Computed values

When LuPd3 [Pm-3m] is calculated with DFT-r2SCAN, the crystallographic density D_x is 12.30 g cm⁻³, the nearest-neighbor distance averaged over all atoms is 2.868 Å, the lattice parameter a is 4.056 Å and the mean bond length between the Lu site and its 12 nearest neighbours is 2.868 Å. Experiment gives LuPd3 (Pm-3m) a = 4.036 Å (diffraction).

When BiCGa [R-3m] (using the GaBiO cell parameters) is calculated with r2SCAN+rVV10, the computed E_gap is 0.00 eV.

When C6H12Se2 [P-1] is calculated with DFT (LDA), the CBM effective mass is 2.62 mₑ.

We ran mBEEF on Ag5Si [P-62m] and found that its cell volume per atom is 16.7 Å^3/atom.

We ran DFT-HSE06 on Al2As5BGa2 [Cm] (Cm ordering, 53% unlike pairs) and found that its lattice parameter a is 3.865 Å, its b lattice parameter is 6.724 Å, its unit-cell parameter c is 8.755 Å, its crystallographic density D_x is 4.629 g cm⁻³ and its nearest-neighbor distance averaged over all atoms is 2.307 Å.

When Ru3Ni2 [R-3m] is calculated with MACE-MPA-0 (machine-learned potential), the G_VRH is 140.8 GPa, the Hill-averaged Young's modulus is 355.5 GPa, the elastic constant C11 is 493.4 GPa, the elastic constant C12 is 170.3 GPa, the elastic constant C13 is 124.3 GPa and the elastic constant C33 is 433.6 GPa.

When Ag3HfNaTe4 [P-43m] is calculated with GLLB-SC, the computed E_gap is 2.62 eV.

When Al4CoIrRh2 [R-3m] is calculated with HSEsol, the computed E_gap is 0.00 eV.

When AgBaIn6 [P4/mmm] is calculated with DFT-r2SCAN, the cell volume per atom is 27.8 Å^3/atom.

We ran MACE-MPA-0 (machine-learned potential) on Ta5Al [Cmmm] (+1.5% uniaxial strain along [010]) and found that its strain energy is 1.935 meV per atom and its axial stress under uniaxial loading (tensile positive) is 2.345 GPa.

We ran DFT-PBEsol on Fe5Ni4Pt4 [I4/m] (at a pressure of 2 GPa) and found that its volumetric change is -0.921 %.

We ran DFT-PBEsol on CaF6W [Fm-3m] and found that its cell volume per atom is 18.6 Å^3/atom.

We ran AM05 on Mn3PdSn4Y2 [P-4m2] and found that its DOS near E_F (about ±0.2 eV) is 0.876 states/eV per atom, its electron spin polarization in an energy window around E_F is -49.89 % and its highest spin moment of any atom is 3.651 μ_B.

We ran DFT (LDA) on HgNa4P2 [R-3m] (+1.5% [0001] uniaxial strain, lateral dimensions fixed) and found that its m_h* (harmonic average over directions) is 0.651 mₑ.

When Br2Cl4CsMnRb [I-4m2] is calculated with PBEsol+DMFT, the largest screened d-shell local moment in the paramagnetic phase is 3.304 μ_B and the largest instantaneous d-electron local moment is 3.511 μ_B.

When Sb3Al2N3P2 [Cm] is calculated with PET-OMat-S (machine-learned potential), the G_VRH is 15.66 GPa, the Hill-averaged Young's modulus is 41.96 GPa, the Poisson's ratio from the Hill-averaged bulk and shear moduli is 0.340, the speed of sound (longitudinal, polycrystalline) is 3.899 km s⁻¹, the transverse wave speed c_T in a polycrystalline solid is 1.922 km s⁻¹ and the Debye temperature Θ_D from the average sound velocity is 234.8 K.

When GaIn3O12Y4 [P-1] is calculated with DFT-PBEsol, the CBM effective mass is 0.39 mₑ.

We ran PET-OMAD-S (machine-learned potential) on Ga4Pd2Sc3 [P-6] (remark: without LO-TO splitting) and found that its highest-frequency Γ mode without LO–TO splitting is 270 cm^-1.

When Cr2F7K [Cmmm] is calculated with HSE12s (remark: not the ground state), the magnetic moment is 0.60 Bohr magnetons per atom.

When yttrium orthoscandate [Pnma] is calculated with GW (G0W0 from r2SCAN), the computed E_gap is 6.80 eV. In the lab, YScO3 (phase not stated) shows a band gap of 5.8 eV (film, co-sputtered on Ge).

When GeO4Sn [I-4] is calculated with vdW-DF2, the cell volume per atom is 19.8 Å^3/atom.

We ran DFT-PBEsol on CdO6Sc2Sn [R3] (uniaxial [0001] strain of +1%) and found that its cell volume per atom is 12.3 Å^3/atom.

We ran DFT-r2SCAN on AsCdPPd5Y [P4mm] and found that its cell volume per atom is 16.7 Å^3/atom.

We ran DFT-HSE06 on Ba2InIrO6 [C2/m] and found that its computed E_gap is 0.57 eV.